{"compound": "FeNiSi4", "space_group": "R-3m", "system": "no spin", "method": "DFT (PBE)", "modulus of rigidity (G) [GPa]": 62, "elastic modulus (E) [GPa]": 165}
{"compound": "K2Ba2V3F12", "space_group": "R-3", "method": "r2SCAN+U", "ΔHf [eV/atom]": -3.32}
{"compound": "FeGa2Se4", "space_group": "I-42m", "method": "r2SCAN meta-GGA", "maximum atomic magnetic moment μ_max [μ_B]": 3.31, "magnetisation μ0M [T]": 0.00, "energy of the lowest non-ferromagnetic order relative to the ferromagnetic state [meV per magnetic atom]": -20}
{"compound": "NiFeScO4", "space_group": "Imma", "method": "DFT (PBE)", "density ρ [g/cm3]": 4.79, "energy relative to the most stable decomposition products [meV/atom]": 54, "atomisation energy per atom [eV/atom]": 5.66}
{"compound": "ZnSiO3 ilmenite", "method": "r2SCAN meta-GGA", "density ρ [g/cm3]": 5.24, "energy relative to the most stable decomposition products [meV/atom]": 115, "atomisation energy per atom [eV/atom]": 5.31, "expt.": "density 5.253 g/cm³ (ilmenite, X-ray density, powder X-ray diffraction)"}
{"compound": "Tc2P3", "space_group": "C2/m", "method": "r2SCAN meta-GGA", "density ρ [g/cm3]": 6.69, "energy relative to the most stable decomposition products [meV/atom]": -6, "atomisation energy per atom [eV/atom]": 5.13, "N(EF) [per eV per atom]": 0.27}
{"compound": "LuCrF5", "space_group": "P4/mmm", "method": "r2SCAN+U", "net magnetization [Bohr magnetons per atom]": 0.00}
{"compound": "LaCu2Ag3H2", "space_group": "Cmmm", "method": "r2SCAN meta-GGA", "density ρ [g/cm3]": 8.18, "atomisation energy per atom [eV/atom]": 3.22, "N(EF) [per eV per atom]": 0.422}
{"compound": "W2CCl2", "space_group": "R-3m", "method": "r2SCAN+rVV10", "maximum atomic magnetic moment μ_max [μ_B]": 0.41, "magnetisation μ0M [T]": 0.00, "energy of the lowest non-ferromagnetic order relative to the ferromagnetic state [meV per magnetic atom]": -11}
{"compound": "TmFeNi3B4", "space_group": "Pmn21", "method": "DFT (PBE)", "density ρ [g/cm3]": 8.37, "N(EF) [per eV per atom]": 0.46}
{"compound": "LiNbO3-type FeInO3", "method": "HSE06 hybrid DFT", "ΔHf [eV/atom]": -1.65}
{"compound": "YMgPt2Sn", "space_group": "P3m1", "method": "DFT (PBE)", "ΔHf [eV/atom]": -0.86}
{"compound": "UPtIn", "space_group": "P63/mmc", "method": "DFT (PBE)", "density ρ [g/cm3]": 14.65, "energy relative to the most stable decomposition products [meV/atom]": 2, "atomisation energy per atom [eV/atom]": 5.17, "N(EF) [per eV per atom]": 1.04}
{"compound": "HfTa4C5", "space_group": "I4/m", "system": "ion: Cu, by: interstitial", "method": "the learned potential PET-MAD (on structures that it relaxed and DFT didn't)", "MLIP-predicted Em(Cu_i) [eV]": 1.93, "3D migration barrier of interstitial Cu (machine-learning potential) [eV]": 2.48}
{"compound": "NaGd3N2F4", "space_group": "P-3m1", "method": "DFT (PBE)", "ΔHf [eV/atom]": -2.65}
{"compound": "LuSbO4", "space_group": "C2/c", "method": "r2SCAN+rVV10", "density ρ [g/cm3]": 8.43, "energy relative to the most stable decomposition products [meV/atom]": 40, "atomisation energy per atom [eV/atom]": 5.76}
{"compound": "YScPd", "space_group": "P-62m", "method": "r2SCAN meta-GGA", "density ρ [g/cm3]": 5.77, "energy relative to the most stable decomposition products [meV/atom]": 21, "atomisation energy per atom [eV/atom]": 4.72, "N(EF) [per eV per atom]": 1.12}
{"compound": "Mn9Pt8B2", "space_group": "Cmmm", "method": "r2SCAN meta-GGA", "volume per atom [Å³/atom]": 13.6}
{"compound": "Zr5Os3O", "space_group": "P63/mcm", "method": "r2SCAN meta-GGA", "net magnetization [Bohr magnetons per atom]": 0.00}
{"compound": "SrPdSi", "space_group": "P213", "method": "r2SCAN meta-GGA", "ΔHf [eV/atom]": -0.81}
{"compound": "Y2Rh2In", "space_group": "P4/mbm", "method": "DFT (PBE)", "modulus of rigidity (G) [GPa]": 31.9, "elastic modulus (E) [GPa]": 86}
{"compound": "KLuCl4", "space_group": "P2/c", "method": "r2SCAN+rVV10", "volume per atom [Å³/atom]": 29.7}
{"compound": "PCl9", "space_group": "P-421m", "method": "r2SCAN+D4", "density ρ [g/cm3]": 2.01, "energy relative to the most stable decomposition products [meV/atom]": 4}
{"compound": "brownmillerite Ca2MnFeO5", "method": "r2SCAN+U fit to orders, Monte Carlo", "Néel temperature from energy mapping [K]": 307, "expt.": "Néel temperature 407 K (brownmillerite)"}
{"compound": "LiBO2", "space_group": "Cmc21", "method": "r2SCAN+rVV10", "density ρ [g/cm3]": 2.21, "energy relative to the most stable decomposition products [meV/atom]": 40, "atomisation energy per atom [eV/atom]": 5.97, "expt.": "LiBO2 (P21/c): density 2.18 g/cm³"}
{"compound": "Tl2PdF6", "space_group": "P-3m1", "method": "HSE06 hybrid DFT", "calculated band gap [eV]": 3.07}
{"compound": "NbIr3", "space_group": "I4/mmm", "method": "a learned potential, on a structure that the potential relaxed and DFT didn't", "MLIP-relaxed volume (no DFT relaxation) [Å³/atom]": 14.70, "formation energy from a machine-learning potential on its own relaxed structure without DFT relaxation [eV/atom]": -0.507, "machine-learned force field energy above the hull of competing phases (MLFF-optimised geometry, not optimised by DFT) [meV/atom]": 144, "expt.": "NbIr3 (Pm-3m): volume 14.75 Å³/atom (diffraction)"}
{"compound": "NaOH", "space_group": "C2/c", "method": "DFT (PBE)", "density ρ [g/cm3]": 1.88, "energy relative to the most stable decomposition products [meV/atom]": 21, "atomisation energy per atom [eV/atom]": 3.46, "expt.": "NaOH (Cmcm): density 2.03 g/cm³, cohesive energy 999.75 kJ/mol (enthalpy of atomisation at 298.15 K)"}
{"compound": "V(OH)Cl·2H2O", "space_group": "Cm", "method": "r2SCAN+rVV10", "calculated band gap [eV]": 1.61}
{"compound": "FeCl2F", "space_group": "C2/c", "method": "r2SCAN+U", "net magnetization [Bohr magnetons per atom]": 0.00}
{"compound": "RhPd2Be2", "space_group": "I4/mmm", "method": "r2SCAN meta-GGA", "net magnetization [Bohr magnetons per atom]": 0.00}
{"compound": "MnFeBe4", "space_group": "F-43m", "method": "r2SCAN meta-GGA", "maximum atomic magnetic moment μ_max [μ_B]": 2.66, "magnetisation μ0M [T]": 0.87, "modulus of the electron spin polarization P(EF) [%]": 1, "energy of the lowest non-ferromagnetic order relative to the ferromagnetic state [meV per magnetic atom]": 67}